Computed values

At the r2SCAN0 level, As$_{2}$Br$_{3}$Cd$_{4}$ (Pa-3) (at the r2SCAN+rVV10 geometry) shows a computed band gap of 2.8 eV. According to PBE+D3, perite BiClO$_{2}$Pb has a computed band gap of 2.0 eV. Experiment gives BiClO2Pb (Cmcm) an optical gap of 2.45 eV (at an unstated temperature, by diffuse reflectance, on a powder).